Computed values

At the DFT (r2SCAN) level, ordered Ga$_{0.5}$Al$_{0.5}$N [Pmc2$_{1}$] (-1% uniaxial strain along [010]) shows a calculated band gap of 3.6 eV.

At the HSE06@PBE level, HfZr2SnO8 [Amm2] (+6.75% shear strain between [001] and [100]) shows a calculated band gap of 4.7 eV.

According to DFT-LDA, CHf$_{5}$N$_{4}$ [R-3m] has a calculated band gap of 0.0 eV.

At the r2SCAN+SOC level, CNSc$_{2}$ [P4/mmm] shows a calculated band gap of 0.0 eV.

According to hybrid DFT (HSE06), chalcopyrite As$_{2}$SiZn [I-42d] has a calculated band gap of 1.8 eV. In experiments on it, the band gap is 1.7 eV.

According to DFT (PBE), BaFPZn [P4/nmm] has a calculated band gap of 0.4 eV.

According to HSE06+D3(BJ), an ultrathin sheet of Bi$_{2}$CdSe$_{4}$ (on the lattice of PbBi2Se4) has a calculated band gap of 1.3 eV.

According to DFT (PBE), La2MnCoSi2 [P-4m2] (+1% biaxial strain in the (001) plane) has a calculated band gap of 0.0 eV.